| crystal | symmetry | system | functional | remark | result | experimental value |
|---|---|---|---|---|---|---|
| Ti2InC MAX phase | - | (11-20) surface, 6.2 Å thin film | GGA-PBEsol | - | WF 3.56 eV | - |
| CdZnTe2 | P3m1 | Mn substituting for Zn, under +2% of biaxial strain in the (0001) plane, 11.1% Mn | GGA-PBE | - | lattice constant a 4.601 Å; cell length c 7.333 Å; doped-site bond distance d_avg, averaged over the 4 nearest neighbours 2.777 Å; ΔV_atom/V_atom 0.001 % | - |
| rhombohedral ScInO3 | R32 | - | HSE | - | computed E_gap 4.52 eV | - |
| alpha-zirconium monosilicide | Pnma | - | GGA-PBE | - | electronic DOS in a window of about ±0.2 eV centered on the Fermi energy 0.257 states/eV per atom | - |
| monoclinic AgCu7PbN3 | Cm | intermediate pair | DFT-LDA | doubtful: it includes the strain energy of another functional's geometry | binding energy Eb of the defect pair (negative for attraction) -0.837 eV | - |
| Ta2NbP3 | Amm2 | - | GGA-PBEsol | - | lattice constant a 3.318 Å; cell parameter along the b axis 3.285 Å; cell length c 17.08 Å; ρ 9.774 g/cm³; nearest-neighbor distance averaged over all atoms 2.519 Å; min. internuclear distance 2.519 Å | - |
| CdS (cadmium(II) sulfide) | - | (110) thin film, thickness ≈ 10 Å | GGA-PBE | - | ionisation energy 5.93 eV | - |
| tetragonal ZrGeO4 (zirconium germanate) | I4_1/a | (001) surface, 10.7 Å thin film | PBE0@PBE | - | computed Eg (direct) 6.387 eV | - |
| cubic ordered Mg0.5Zn0.5Al2O4 | F-43m | - | rigid-ion Morse (force field) | - | polycrystalline shear wave velocity 4.502 km/s; θD from elastic constants 713.2 K | - |
| rhombohedral ordered Sc0.8Al0.2N | R-3m | neutral missing N atom (site 2 of 3), periodic cell with 40 atoms | GGA-PBE | - | mean radial shift ⟨Δr⟩ of the defect's first neighbours (negative if inward) 0.061 Å; greatest distance moved by any host atom 0.062 Å | - |
| rhombohedral Ga2NAs | R3m | (11-20) surface, 7.1 Å thin film | PET-OMAD-S (machine-learned potential) | - | surface energy 0.28 J/m2 | - |
| LiMgPdSn-type VFeCoAl | - | (110) surface, 4.0 Å thin film | r²SCAN | doubtful | magnetic moment 0.32 μB/atom | - |
| orthorhombic NbPdSi | Pnma | (001) surface, 14.8 Å thin film | PET-OMAD-S (machine-learned potential) | - | surface energy 2.34 J/m2 | - |
| hexagonal KCo2In9 | P6/mmm | - | MACE-MPA-0 (machine-learned potential) | - | V/N 24.6 Å3/atom | volume 23.63 Å³/atom (293 K, diffraction) |
| Ba2AgAuBi2 | P-6m2 | (11-20) surface, 7.5 Å film | GGA-PBE | - | computed E_gap 0.00 eV | - |
| cubic Mn4CoNi3Al4Si4 | P-43m | - | GGA-PBEsol | doubtful: it includes the strain energy of another functional's geometry | ΔH_mix relative to MnCoAlSi (F-43m) and MnNiAlSi (F-43m) -19.39 meV/atom | - |
| trigonal Ga3PAsSb | P3m1 | Hg substituting for Ga (next to 1 As and 3 Sb), sublattice concentration 1/12 | DFT-LDA | - | electronic DOS in a window of about ±0.4 eV centered on the Fermi energy 0.099 states/eV per atom | - |
| monoclinic Ge2BiSbSe5 | Cm | - | SevenNet-0 (machine-learned potential) | - | V/N 28.4 Å3/atom | - |
| LaGa2 | - | (11-20) thin film, t ≈ 8 Å, outermost Ga atoms replaced with Si | GGA-PBEsol | - | WF 3.90 eV | - |
| GaBi | P4/nmm | - | GGA-PBEsol | doubtful | electronic DOS in a window of about ±0.2 eV centered on the Fermi energy 0.243 states/eV per atom | - |
| cubic Ti2MoAl | Fm-3m | - | GGA-PBEsol | - | lattice constant a 6.290 Å; ρ 5.837 g/cm³; nearest-neighbor distance averaged over all atoms 2.724 Å; min. internuclear distance 2.724 Å | - |
| monoclinic MoReS4 | Cm | nanosheet, thickness of 3 layers | DFT-LDA | - | cleavage energy Ecl 0.34 J/m2 | - |
| LaNi2Ge2 | I4/mmm | neutral Ni vacancy, 25-atom cell | DFT-LDA | doubtful: the average over energy may be far from the value at the Fermi level itself, and can even change the other way | electronic DOS in a window of about ±0.4 eV centered on the Fermi energy 0.731 states/eV per atom | - |
| monoclinic ordered Ga0.6Al0.4As0.4P0.6 | Cm | - | DFT-LDA | - | ρ 4.048 g/cm³; nearest-neighbor distance averaged over all atoms 2.360 Å; lattice constant a 12.89 Å; cell parameter along the b axis 3.886 Å; cell length c 9.521 Å; lattice parameter β (conventional cell) 119.5 deg | - |